Computed values

With HSE06 hybrid DFT, we obtain for AgMg$_{2}$F$_{6}$ in C2/m, no. 12 a computed bandgap energy of 2.73 eV. Calculations on SnSe3 in P1 with r2SCAN+rVV10 yield a computed bandgap energy of 0.00 eV. Calculations on Mg$_{3}$Rh$_{2}$H$_{12}$ in R3m, no. 160 with r2SCAN meta-GGA yield a computed bandgap energy of 3.00 eV. Calculations on AlNbMoO7 in P213 (no spin) with r2SCAN+rVV10 yield a computed bandgap energy of 3.96 eV. Calculations on K$_{2}$Fe$_{2}$TiO$_{6}$ in C222$_{1}$, no. 20 with HSE06 hybrid DFT yield a computed bandgap energy of 4.49 eV. Calculations on Cu$_{2}$SnS$_{3}$ in Cc, no. 9 with HSE06 hybrid DFT yield a computed bandgap energy of 0.59 eV. Calculations on Sn$_{2}$GeAs$_{4}$ in R-3, no. 148 with r2SCAN+rVV10 yield a computed bandgap energy of 0.00 eV. With HSE06 hybrid DFT, we obtain for Li$_{4}$Mn(O$_{2}$)$_{3}$ in R3c, no. 161 a computed bandgap energy of 3.23 eV. Calculations on Fe4Sb in I4/mmm with r2SCAN meta-GGA yield a computed bandgap energy of 0.00 eV. Experimentally, MgF2 (P42/mnm) has an optical gap of 11.8 eV (single crystal, approximate one-photon absorption edge). With HSE06 hybrid DFT, we obtain for fluorite-type MgF$_{2}$ a computed bandgap energy of 8.70 eV. With HSE06 hybrid DFT, we obtain for MnScO$_{3}$ in R3m, no. 160 a computed bandgap energy of 2.56 eV. With HSE06 hybrid DFT, we obtain for YPdF$_{7}$ in P2$_{1}$, no. 4 a computed bandgap energy of 4.05 eV. With r2SCAN meta-GGA, we obtain for BaNi3Se4 in Pc a computed bandgap energy of 0.00 eV. Measurements on SrB4O7 (orthorhombic Pmn21) find an optical gap of 10.33 eV (optical absorption edge). With HSE06 hybrid DFT, we obtain for SrB4O7 in Pnma a computed bandgap energy of 8.80 eV. With r2SCAN+rVV10, we obtain for FeIn$_{2}$Se$_{4}$ in I-4, no. 82 a computed bandgap energy of 0.54 eV. Calculations on B6S in Pbcm with HSE06 hybrid DFT yield a computed bandgap energy of 3.77 eV. Calculations on RbMo3Se3 in P63/m with r2SCAN+rVV10 yield a computed bandgap energy of 0.27 eV. With r2SCAN meta-GGA, we obtain for GdIn$_{3}$O$_{6}$ in I2$_{1}$2$_{1}$2$_{1}$, no. 24 a computed bandgap energy of 2.06 eV. With HSE06 hybrid DFT, we obtain for Li$_{2}$Tc$_{4}$O$_{9}$ in P-3c1, no. 165 a computed bandgap energy of 2.81 eV. Calculations on In3WO6 in P-1 with HSE06 hybrid DFT yield a computed bandgap energy of 0.00 eV. Calculations on VHBr in Pmmn with HSE06 hybrid DFT yield a computed bandgap energy of 2.04 eV. Calculations on ZnWN$_{2}$ in P6$_{3}$mc, no. 186 with HSE06 hybrid DFT yield a computed bandgap energy of 0.39 eV. Calculations on BaCo$_{2}$O$_{3}$ in Cmc2$_{1}$, no. 36 with r2SCAN+U yield a computed bandgap energy of 2.05 eV. Calculations on GdRuO$_{4}$ in Pca2$_{1}$, no. 29 with HSE06 hybrid DFT yield a computed bandgap energy of 2.58 eV. With HSE06 hybrid DFT, we obtain for Cd2BiBr in Pna21 a computed bandgap energy of 0.64 eV. Calculations on Al$_{3}$SbAs$_{2}$ in Imm2, no. 44 with HSE06 hybrid DFT yield a computed bandgap energy of 1.62 eV. Calculations on monoclinic TlFeO2 in P2_1 with r2SCAN+U yield a computed bandgap energy of 2.54 eV. Calculations on BaPdO$_{2}$ in Pnma, no. 62 with an optimally tuned hybrid with spin-orbit coupling yield a computed bandgap energy of 3.90 eV. Calculations on Ca$_{3}$C$_{3}$Se in P-6m2, no. 187 with HSE06 hybrid DFT yield a computed bandgap energy of 1.93 eV. With HSE06+D3, we obtain for HgWI$_{6}$ in P-1, no. 2 a computed bandgap energy of 0.57 eV. Calculations on BiNbSbSe6 in P-1 with r2SCAN+rVV10 yield a computed bandgap energy of 0.75 eV. Calculations on PtBe$_{2}$B$_{2}$ in Aea2, no. 41 with HSE06 hybrid DFT yield a computed bandgap energy of 1.67 eV.